[GW (G0W0 from PBEsol)] 4H-silicon carbide, (0001) in-plane biaxial strain of +0.75%: theoretical Eg (direct) = 4.378 eV; vs measured: unstrained SiC (3C, F-43m): smallest direct gap 6.0 eV (298 K)
[DFT (PBEsol)] SrAgSeH (P4/nmm), on the lattice of SrAgSeF: theoretical Eg (direct) = 1.032 eV
[DFT (PBE)] tin silicide (SnSi5) (Cmc21), with the lattice vectors of GeSi5: theoretical Eg (direct) = 0.248 eV
[HSE06@PBE] orthorhombic silicon diselenide, (001) in-plane biaxial strain of +1.5%: theoretical Eg (direct) = 2.913 eV
[HSE06@PBE] Li4Cd2SiGeO8 (Pm): theoretical Eg (direct) = 4.626 eV
[GW (G0W0 from PBE)] WSSe (P-6m2) (remark: doubtful): theoretical Eg (direct) = 1.442 eV; vs measured: WSSe (alloy, P63/mmc): optical gap 1.77 eV (1 layer, micro-photoluminescence peak)
[PBE0@PBE] ordered Cd0.25Zn0.75Te (Cm): theoretical Eg (direct) = 2.566 eV
[GW (G0W0 from PBE)] wurtzite zinc selenide (P63mc): theoretical Eg (direct) = 2.383 eV; vs measured: band gap 2.8 eV (wurtzite, 300 K, direct)
[GW (G0W0 from LDA)] B1 barium sulfide, pressure: 0.5 GPa: theoretical Eg (direct) = 3.754 eV; vs measured: BaS (NaCl structure, Fm-3m) at ambient pressure: smallest direct gap 3.94 eV (2 K, at X)
[PBE+D3(BJ)] SnSSe (C2/m), +2% uniaxial strain along [010], other dimensions held: theoretical Eg (direct) = 0.923 eV
[GW (G0W0 from PBE)] PbGeC2 (P-4m2): theoretical Eg (direct) = 0.942 eV
[PBE+D3(BJ)] ordered Cd0.75Zn0.25Te (P-43m): theoretical Eg (direct) = 0.851 eV